Computed values

AsB2P (I-42d, no. 122) | r2SCANh | formation enthalpy: -0.30 eV/atom
Ge3Mn2O8 (P4_332, no. 212) | r2SCAN+U | formation enthalpy: -1.96 eV/atom
GaLa4Pt3 (Pmm2, no. 25) | r²SCAN | formation enthalpy: -1.10 eV/atom
GdGe2O7Sc (C2, no. 5) | r²SCAN | formation enthalpy: -2.77 eV/atom
MgAgAs-type LuPtSb | r2SCAN+rVV10 | formation enthalpy: -1.30 eV/atom
AlFe3Sc2 (P6_3/mmc, no. 194) | r²SCAN | formation enthalpy: -0.26 eV/atom
tin(II) oxalate (C2/c, no. 15) | r2SCAN+rVV10 | formation enthalpy: -1.26 eV/atom
hexagonal Bi2Ge2Te5 (P-3m1, no. 164) | r2SCAN+D4 | formation enthalpy: -0.15 eV/atom; vs experiment: formation enthalpy = -210 kJ/mol (powder, 298 K, EMF of concentration cells)
Pd5ScSn (P4/mmm, no. 123) | r2SCAN+rVV10 | formation enthalpy: -0.71 eV/atom
Ac2CI2 (R-3m, no. 166), no spin | r2SCAN+rVV10 | formation enthalpy: -1.02 eV/atom
O6SnTi2 (P-31m, no. 162) | r²SCAN | formation enthalpy: -2.81 eV/atom
Sr2ZnS3 (Pnma) | r²SCAN | formation enthalpy: -1.94 eV/atom
AuCoTe4 (P2/m, no. 10) | r²SCAN | formation enthalpy: -0.12 eV/atom
magnesium manganese silicate (Pnma, no. 62) | r2SCAN+U | formation enthalpy: -2.85 eV/atom
O4SbY (P2_1/c, no. 14), no spin | r2SCAN+rVV10 | formation enthalpy: -2.55 eV/atom
BiHf2 (C2/m, no. 12) | r2SCAN+rVV10 | formation enthalpy: -0.24 eV/atom
Zr2W3Si4 (Pnma) | r²SCAN | formation enthalpy: -0.57 eV/atom
Zr3O2 (R-3c) | GGA-PBEsol | formation enthalpy: -2.23 eV/atom
CuAu-I-type AsGa2Sb | HSE06+D3 | formation enthalpy: -0.27 eV/atom
AuNb2 (I4/mmm, no. 139) | r²SCAN | formation enthalpy: 0.03 eV/atom
Pr2Au5Zn5 (Cmmm) | r2SCAN+rVV10 | formation enthalpy: -0.53 eV/atom
CuBe2GaS4 (I-4) | r2SCAN+rVV10 | formation enthalpy: -0.96 eV/atom
GeIrY (Pnma, no. 62) | r2SCAN+rVV10 | formation enthalpy: -1.02 eV/atom
AgInMg2Te4 (I-42m, no. 121) | r²SCAN | formation enthalpy: -0.71 eV/atom